First-principles data

According to AFQMC on the volume (against r2SCAN), Ba2ZrS4 (I4/mmm) has a correction by AFQMC to the volume of -2.3 %.
According to r2SCAN with spin-orbit coupling, Bi3Te2S (P-3m1) has a band gap by r2SCAN with spin-orbit coupling of 0.00 eV.
According to HSE, Lu2MoO6 (C2/c) (remark: without LO-TO splitting) has a highest zone-center phonon of 908 cm⁻¹.
According to r²SCAN, Co4ThNd (Pmmm) (remark: 4f moments left out) has a largest atomic moment of 1.72 μB, a magnetisation of 0.00 T, a size of the spin polarisation at Fermi level of 0.00 % and a lead of parallel spins over the best other order of -34 meV per magnetic atom.
According to r²SCAN, Ho2O2S (P-3m1) has a formation energy of -3.56 eV per atom.
According to HSE, PdLi2O3 (C2/m) has a theoretical least direct gap of 3.52 eV, a theoretical band gap with spin-orbit coupling of 3.30 eV, a density of 5.22 g/cm³ and an energy above competing phases of -70 meV/atom. Experiment gives it a band gap of 2.29 eV (UV-vis diffuse reflectance).
According to PBEsol, with the gap widened to HSE06's, ottemannite Sn2S3 has an electronic permittivity with the gap widened to HSE06's of 10.1 and a static permittivity with the gap widened to HSE06's of 22.2.
According to r2SCAN+DMFT at 600 K with a fixed double counting, GaFe5 (Cmmm) has a resistivity's change with a tenth of the assumed scattering rate of 7 %, a paramagnet's power factor at 600 K by DMFT of 0.3 μW/(cm K²) and an electrons' thermal conductivity at 600 K by DMFT of 12.6 W/(m K).